Calculated properties

According to WC, a (001) slab of Cd (cadmium metal) (space group I4/mmm, no. 139) (film 7.2 angstroms in thickness) has a density of states within about 0.2 eV of the Fermi energy of 0.416 states/eV per atom. As measured, InTe (Fm-3m) has a volume of 29.22 Å³/atom (diffraction). At the MACE-MPA-0 (machine-learned potential) level, indium(II) telluride-I shows a cell volume per atom of 33.9 Å³ per atom. According to DFT-r2SCAN, substitutional Cu on the Mg site (CuMg) in perovskite potassium magnesium trifluoride (12.5% Cu doping) has a lattice parameter along the a axis of 3.979 Å, a ⟨d⟩ from the doped site to its 6 NNs of 2.013 Å and a relative change in mean atomic volume of 0.587 %. According to MACE-MPA-0 (machine-learned potential), Sr₂HfTiO₆ (space group Fm3̄m, no. 225) has a cell volume per atom of 13.2 Å³ per atom. In the lab, bulk SiO2 (quartz, P3121) shows a band gap of 9.0 eV (approximate). According to PW91, a (001) slab of low cristobalite (silicon dioxide) (film 8.8 angstroms in thickness) has a calculated band-gap energy of 3.68 eV. At the DFT-PBE level, the (0001) surface of TaGeSi (space group P3212) (11.1 Å film) shows a density of states within about 0.2 eV of the Fermi energy of 0.645 states/eV per atom. At the DFT-PBE level, substitutional Al on the Sn site (AlSn) in inverse spinel magnesium orthostannate (space group Imma, no. 74) (1 out of 4) shows a substitution energy E_sub of -1.20 eV. At the DFT-HSE06 level, a two-dimensional crystal of SnS₂ (tin(IV) sulfide) shows a calculated band-gap energy of 2.46 eV. According to DFT-PBE, a neutral W vacancy in WMo3N4 (space group P-3m1) (32-atom cell, from the pure elements) has a formation energy of -0.85 eV. At the DFT-r2SCAN level, a neutral Nb monovacancy (VNb) in Nb₄CoP (space group P4/mcc, no. 124) (24 atoms/cell) shows a density of states within about 0.4 eV of the Fermi energy of 0.846 states/eV per atom. At the RPBE level, a neutral P monovacancy (VP) (site 5 of 6) in InAl₅P₆ (space group P3m1, no. 156) (relative to the pure elements, supercell of 48 atoms) (remark: doubtful: it includes the strain energy of another functional's geometry) shows a formation energy of 3.84 eV. At the DFT-r2SCAN level, a neutral Cu-on-Y antisite in YCu (space group Pm-3m) (32-atom cell) shows a density of states within about 0.4 eV of the Fermi energy of 0.648 states/eV per atom. At the DFT-PBEsol level, the PtPd₃Ni₂Si₃ (010) surface (space group Amm2, no. 38) (film 15.9 angstroms in thickness) shows a specific surface energy of 2.15 J m-2. According to DFT-r2SCAN, ordered CuBr₀.₇₅Cl₀.₂₅ (space group P4̄3m, no. 215) has an electron band mass of 0.21 m0. At the LAK level, PtCuTeS (space group I-4m2) (remark: doubtful: it includes the strain energy of another functional's geometry) shows a ΔEf of -0.02 eV atom⁻¹. According to PBEsol+D3, CaSnO₃ (calcium tin oxide) (space group R3̄, no. 148) has a ΔEf of -2.41 eV atom⁻¹.